G0W0 from r²SCAN run on Y5Au2 in C2/c finished: τe at 2 eV (G₀W₀) = 3.4 fs, inelastic mean free path of electrons at 2 eV from one-shot GW = 0.5 nm, inelastic mean free path of electrons at 5 eV from one-shot GW = 0.2 nm, quasihole lifetime at 2 eV from one-shot GW = 1.7 fs, hot-hole inelastic mean free path λh at 2 eV from one-shot GW = 0.4 nm
r²SCAN run on La2Bi4O9 in C2 finished: bulk elastic modulus = 78 GPa
HSE06 run on Li4SrCa2Si2N6 in C2/m finished: lattice thermal conductivity (LTC) along the highest-LTC direction, HSE06-BTE, 300 K = 4.42 W/m-K
r²SCAN+rVV10 run on Rb3In2Bi3 in Cmcm finished: T_vis (daylight, 10 nm thick film) = 32 %, −ε1/ε2 at 1550 nm = 0.00, reflectance R at λ = 1550 nm = 36 %, 1550 nm reflectivity contrast between light polarizations = 3 points
HSE06 run on Ho3GaS6 in Cmc21 (remark: 4f levels left out) finished: calculated minimum direct band gap = 3.08 eV [expt.: band gap 3.03 eV (powder, optical absorption edge)]
r²SCAN run on Ca6N3IBr2 in P-3m1 finished: formation energy = -1.55 eV atom⁻¹
r²SCAN run on Mg2ZnBN3 in P63/mmc finished: mass density = 3.28 g cm⁻³, E_compound − E_competing phases = 6 meV per atom, atomisation energy per atom = 4.50 eV atom⁻¹
r²SCAN run on ZrMn6Ga2Sn4 in P6/mmm, (10-11) facet finished: γ_surf = 1.03 J/m2
AMSET without the carriers' screening of phonons (r²SCAN's bands fitted to HSE06's, with spin-orbit coupling) run on ZrSnO4 in Cmmm finished: Fröhlich scattering fraction for electrons in the impurity-free crystal at 900 K = 99 %, ratio of the maximum n-type power factor along the best axis to the worst-axis power factor at the same carrier concentration (AMSET, 900 K) = 2.2, maximum n-type power factor along the best axis at 900 K (AMSET) = 3.0 μW/(cm K²), n-type electrical conductivity from AMSET at a carrier density of 10¹⁹ cm⁻³ and T = 900 K = 16 S/cm, electron mobility at n = 10¹⁹ cm⁻³ and 900 K (AMSET) = 10 cm²/(V s)
r²SCAN run on Zr5In4Al in P4/m finished: color coordinate difference a* − b* = 2.6
derived from Eliashberg theory (on r²SCAN's linear response, with PBEsol's spin-orbit correction) run on C40 TaSi2 in P6422 finished: thermodynamic critical field Hc at 0 K = 4 mT
r²SCANh run on Na4Cu3FeO8 in P2/m finished: formation energy = -1.29 eV atom⁻¹